{"formula": "C2N2SeS2", "sg": "Pnma", "measured": "volume = 20.39 Å³/atom (diffraction)", "xc": "r²SCAN+rVV10", "volume [Å³ per atom]": 19}
{"formula": "Cd4Se3S", "sg": "Pmn21", "xc": "r²SCAN+rVV10", "volume [Å³ per atom]": 28}
{"formula": "calcium titanium trioxide", "sg": "R-3, #148", "case": "no spin", "measured": "CaTiO3 (Pnma): volume = 11.17 Å³/atom (298 K, diffraction)", "xc": "r²SCAN", "volume [Å³ per atom]": 12}
{"formula": "MgPd4Au4", "sg": "I4/mmm", "case": "no spin", "xc": "r²SCAN", "volume [Å³ per atom]": 16}
{"formula": "Ba2CoH6", "sg": "Fm-3m, #225", "xc": "r²SCAN", "volume [Å³ per atom]": 13}
{"formula": "Mn6Co5Ge", "sg": "Pmmm", "xc": "r²SCAN", "volume [Å³ per atom]": 12}
{"formula": "Th2BeB10", "sg": "Pbam, #55", "xc": "r²SCAN", "volume [Å³ per atom]": 10}
{"formula": "Ho2GeCl2", "sg": "P-3m1", "xc": "r²SCAN+rVV10", "volume [Å³ per atom]": 26}
{"formula": "Ca2NbO4", "sg": "Pbam, #55", "xc": "r²SCAN", "volume [Å³ per atom]": 13}
{"formula": "ilmenite-type zinc metagermanate", "sg": "R-3, #148", "xc": "r²SCAN", "volume [Å³ per atom]": 10}
{"formula": "NiCd", "sg": "Fd-3m, #227", "measured": "volume = 15.41 Å³/atom (293 K, diffraction)", "xc": "r²SCAN", "volume [Å³ per atom]": 15}
{"formula": "ordered Ga0.25Al0.75Sb", "sg": "P-43m, #215", "xc": "HSEsol", "volume [Å³ per atom]": 29}